DFT results

## Si6CGe5 in C222, no. 21, neutral V_{Si} (next to 1 C), 24-atom cell, from the pure elements
SCAN results
remark: doubtful: it includes the strain energy of another functional's geometry
defect formation energy: 2.15 eV

## KICl2 in C2/c, no. 15, neutral K_{i}, 32-atom cell
optB88-vdW results
total spin moment per cell: 0.994 μB
highest spin magnetic moment among all atomic sites: 0.202 μB

## Zr2TiN(11-20) in P63/mmc, no. 194, 7.9 Å film
BEEF-vdW results
density of states N(E) averaged over approximately EF ± 0.2 eV: 1.032 states/eV per atom

## InAl5 in P4/mmm, (110) surface, 4.2 Å film
HSE06 hybrid DFT results
remark: doubtful: it includes the strain energy of another functional's geometry
E_surf: 0.84 J m⁻²

## LaRhSn3(100) in I4mm, no. 107, 4.7 Å film
HSE06 hybrid DFT results
remark: doubtful: it includes the strain energy of another functional's geometry
E_surf: 0.89 J m⁻²

## Zr6BiSb in Pm-3, no. 200, neutral Bi_{i}, 32-atom cell
GGA-PBEsol results
density of states N(E) averaged over approximately EF ± 0.4 eV: 1.059 states/eV per atom

## MnAl in P4/mmm, no. 123
DFT-LDA results
density of states N(E) averaged over approximately EF ± 0.4 eV: 0.730 states/eV per atom
spin polarization around the Fermi energy: -34.18 %
highest spin magnetic moment among all atomic sites: 2.006 μB
experimental value: MnAl (τ, P4/mmm): ordered moment 1.94 μB (for Mn)

## ordered Sc0.875Al0.125N in P2/m, no. 10, neutral V_{Sc} (site 3 of 5), 32-atom cell
HSE06 hybrid DFT results
theoretical largest spacing between adjacent energy levels near the Fermi level: 0.623 eV
theoretical energy gap between occupied and unoccupied states: 0.000 eV
highest spin magnetic moment among all atomic sites: 0.460 μB

## Sc6Au5Ag(010) in Cmmm, no. 65, 7.2 Å film
GGA-PBEsol results
density of states N(E) averaged over approximately EF ± 0.2 eV: 1.063 states/eV per atom

## Ba2HfSe4 in P21/m, Na substituting for Ba (site 2 of 2), 25% Na
r²SCAN+rVV10 results
theoretical largest spacing between adjacent energy levels near the Fermi level: 1.778 eV
theoretical energy gap between occupied and unoccupied states: 0.000 eV

## Ag3AsO4 in P-1, no. 2
HSE06 hybrid DFT results
remark: doubtful
theoretical largest spacing between adjacent energy levels near the Fermi level: 1.281 eV
theoretical energy gap between occupied and unoccupied states: 1.281 eV
experimental value: Ag3AsO4 (P-43n): band gap 1.6 eV (powder)

## InGa2PAs2 in Cm, S substituting for As (next to 3 Ga and 1 In), 1 in 12
DFT-LDA results
theoretical largest spacing between adjacent energy levels near the Fermi level: 0.244 eV
theoretical energy gap between occupied and unoccupied states: 0.000 eV

## BaMgBiH in P3m1, no. 156
r2SCAN meta-GGA results
lattice constant a: 4.828 Å
c lattice constant: 5.338 Å

## Sr3Pd in Cmcm, Hf substituting for Sr (14-fold site), 1 in 18
GGA-PBEsol results
density of states N(E) averaged over approximately EF ± 0.4 eV: 0.849 states/eV per atom

## Mg4Au2Sn(0001) in R-3m, no. 166, 7.7 Å film
r²SCAN+SOC results
density of states N(E) averaged over approximately EF ± 0.2 eV: 0.269 states/eV per atom

## ScZrN2 in R-3m, no. 166
PET-OMAD-S (machine-learned potential) results
lowest zone-centre optic mode frequency (negative when imaginary): 208.9 cm-1

## Ta2Nb9(001) in C2/m, no. 12, 12.4 Å film
HSEsol results
theoretical band gap: 0.00 eV

## W2S3Te in P2/m, sheet, 3 layers
DFT-LDA results
remark: doubtful
electron affinity χ: 3.75 eV

## Pt2AgSe4 in I41/amd, no. 141, Ir_{Pt}, 1 in 8
r²SCAN+SOC results
remark: doubtful: it includes the strain energy of another functional's geometry
energy of substitution: -0.46 eV

## M'-YTaO4, Rh_{Ta}, 1 in 4
TASK results
total spin moment per cell: 1.999 μB
highest spin magnetic moment among all atomic sites: 1.070 μB

## Ga5N2As2Sb in Cm, no. 8
GGA-PBEsol results
V/N: 18.3 A^3/atom

## Co4Cu in R-3m, no. 166
MEAM (force field) results
remark: without LO-TO splitting
ω_max(Γ): 262 cm-1

## Mn11Si5 in Pm-3m, no. 221, neutral Si_{Mn} (next to 3 Mn and 5 Si), 32-atom cell, Si-rich
r2SCAN meta-GGA results
remark: doubtful
defect formation energy: -0.60 eV

## Fe3Al in P63/mmc
r2SCAN meta-GGA results
E_f: -0.14 eV/atom
experimental value: Fe3Al (Fm-3m): formation enthalpy -78 kJ/mol (assessed experimental data)

## Ca3As2P in P-62m, no. 189, Li_{Ca} (site 2 of 2), 1 in 18
r2SCAN meta-GGA results
theoretical energy gap between occupied and unoccupied states: 0.000 eV

## TaIr2Ga in I4/mmm, (100) surface, 8.0 Å film
GGA-PBEsol results
vacuum work function: 4.95 eV

## Al2Se5 in C2/m, sheet, 2 layers
HSE06+D3 results
valence band maximum below the vacuum level: 5.96 eV

## CaMgLa2 in P4/mmm, no. 123, Sr_{Ca}, 1 in 8
HSE06 hybrid DFT results
energy of substitution: 0.22 eV

## Zr3Pt4Si4 in Immm, no. 71, neutral B_{i}, 33-atom cell
r2SCAN meta-GGA results
greatest distance moved by any host atom: 0.396 Å

## ordered In0.5Ga0.5S0.25Se0.75 in Pm, no. 6
GW (G0W0 from r²SCAN) results
theoretical largest spacing between adjacent energy levels near the Fermi level: 1.734 eV
theoretical energy gap between occupied and unoccupied states: 1.734 eV

## AgGaSeTe in I212121, no. 24
TASK results
theoretical largest spacing between adjacent energy levels near the Fermi level: 1.355 eV
theoretical energy gap between occupied and unoccupied states: 1.355 eV

## Nb3In in Pm-3n, no. 223, Hf_{In}, 1 in 8
r2SCAN meta-GGA results
energy of substitution: -0.14 eV